Computed values

With LDA, we obtain for ordered TiSi0.5Ge0.5(010) [C2/m] (7.3 Å slab) a density of states within about 0.2 eV of the Fermi level of 0.821 states/eV per atom. With LDA, we obtain for the (010) surface of WVO4 [Cmmm] (13.5 Å film) a density of states within about 0.2 eV of the Fermi level of 0.582 states/eV per atom. With r²SCAN, we obtain for ReW4(0001) [R-3m] (13.6 Å slab) a density of states within about 0.2 eV of the Fermi level of 0.508 states/eV per atom. Calculations on CaBe2Ge2 [P4/nmm] with PBE+D3 yield a density of states within about 0.2 eV of the Fermi level of 0.165 states/eV per atom. Calculations on the (311) surface of W [Im-3m] (5.8 Å film) with PBE yield a density of states within about 0.2 eV of the Fermi level of 0.912 states/eV per atom. With r²SCAN, we obtain for orthorhombic platinum silicide(001) (11.8 Å slab) a density of states within about 0.2 eV of the Fermi level of 0.258 states/eV per atom. With SCAN, we obtain for Sn2CuAu [Pnnm] a density of states within about 0.2 eV of the Fermi level of 0.321 states/eV per atom. Calculations on MoW2Si6(100) [C2/m] (15.6 Å slab) with PBEsol yield a density of states within about 0.2 eV of the Fermi level of 0.334 states/eV per atom. Calculations on InSb [Imm2] with PBEsol yield a density of states within about 0.2 eV of the Fermi level of 0.400 states/eV per atom and a mean Fermi velocity of 12.19 10⁵ m/s. With PBEsol, we obtain for Cu2Rh(001) [I4/mmm] (21.8 Å slab) a density of states within about 0.2 eV of the Fermi level of 1.073 states/eV per atom. With r²SCAN+rVV10, we obtain for a sheet of WTaSe4 [C2/m] (number of layers: 1) a density of states within about 0.2 eV of the Fermi level of 0.510 states/eV per atom. With PBEsol, we obtain for the (110) surface of CoCu2 [C2/m] (9.4 Å film) a density of states within about 0.2 eV of the Fermi level of 0.964 states/eV per atom, a spin polarisation near the Fermi level of -65.59 % and a largest spin moment on one atom of 1.849 μB. With PBEsol, we obtain for NiMoSi(110) [F-43m] (5.9 Å slab) a density of states within about 0.2 eV of the Fermi level of 0.843 states/eV per atom, a spin polarisation near the Fermi level of 44.91 % and a largest spin moment on one atom of 0.707 μB. Calculations on Al2W(100) [Cmmm] (5.5 Å slab) with optB88-vdW yield a density of states within about 0.2 eV of the Fermi level of 0.779 states/eV per atom. Calculations on the (001) surface of SeS [P4/mmm] (16.5 Å film) with PW91 yield a density of states within about 0.2 eV of the Fermi level of 0.451 states/eV per atom. Calculations on L10 PtCo with PBE yield a density of states within about 0.2 eV of the Fermi level of 1.139 states/eV per atom, a mean Fermi velocity of 3.794 10⁵ m/s, a spin polarisation near the Fermi level of -64.50 % and a largest spin moment on one atom of 1.905 μB. Experimentally, PtCo (P4/mmm) has an ordered moment of 1.7 μB (for Co, on a powder). With PBEsol, we obtain for WHfN2(11-20) [P-6m2] (8.7 Å slab) a density of states within about 0.2 eV of the Fermi level of 0.447 states/eV per atom. With r²SCAN, we obtain for Ni4Co(001) [C2/m] (5.2 Å slab) a density of states within about 0.2 eV of the Fermi level of 1.161 states/eV per atom, a spin polarisation near the Fermi level of -74.50 % and a largest spin moment on one atom of 1.911 μB. Calculations on Ir6Ru [C2/m] with PBEsol yield a density of states within about 0.2 eV of the Fermi level of 0.893 states/eV per atom. Calculations on a (010)-oriented surface of molybdenum diphosphide (MoP2) [Cmc2_1] (16.7 Å slab) with revPBE yield a density of states within about 0.2 eV of the Fermi level of 0.235 states/eV per atom. Calculations on monoclinic cobalt monogermanide(100) (11.4 Å slab) with r²SCAN yield a density of states within about 0.2 eV of the Fermi level of 0.624 states/eV per atom. Calculations on a (110) film of iron platinum (FePt) (slab thickness of about 8 Å) with PBEsol yield a density of states within about 0.2 eV of the Fermi level of 1.094 states/eV per atom, a spin polarisation near the Fermi level of -54.53 % and a largest spin moment on one atom of 3.148 μB. Calculations on Sn2Ni3Sb2(001) [C2/m] (10.2 Å slab) with vdW-DF-cx yield a density of states within about 0.2 eV of the Fermi level of 0.486 states/eV per atom. With SCAN, we obtain for a sheet of NbSe2 [P63/mmc] (3 layers) a density of states within about 0.2 eV of the Fermi level of 0.832 states/eV per atom. Calculations on a sheet of 2H-tantalum(IV) sulfide (N = 2 layers) with vdW-DF-C09 yield a density of states within about 0.2 eV of the Fermi level of 0.746 states/eV per atom. Calculations on FeB-type YPt [Pnma] with PBEsol yield a density of states within about 0.2 eV of the Fermi level of 0.568 states/eV per atom. Calculations on SnCuInAg(100) [Pmn2_1] (4.1 Å slab) with r²SCAN+rVV10 (remark: doubtful) yield a density of states within about 0.2 eV of the Fermi level of 0.412 states/eV per atom. Calculations on the (001) surface of C49 TiSi2 [Cmcm] (7.2 Å film) with PBEsol yield a density of states within about 0.2 eV of the Fermi level of 0.458 states/eV per atom. With PBEsol, we obtain for a (101) film of titanium dihydride (TiH2) (≈8 Å thick, H → O substitution at the outermost H sites) (remark: doubtful) a density of states within about 0.2 eV of the Fermi level of 0.334 states/eV per atom. Calculations on B27 iron monoboride(001) (4.0 Å slab) with PBEsol yield a density of states within about 0.2 eV of the Fermi level of 0.401 states/eV per atom, a spin polarisation near the Fermi level of -34.32 % and a largest spin moment on one atom of 2.298 μB. With PBE, we obtain for Sn2Ni3Au2(001) [C2/m] (5.0 Å slab) a density of states within about 0.2 eV of the Fermi level of 0.654 states/eV per atom. With PBEsol, we obtain for C49 zirconium disilicide(001) (3.7 Å slab) (remark: doubtful) a density of states within about 0.2 eV of the Fermi level of 0.591 states/eV per atom.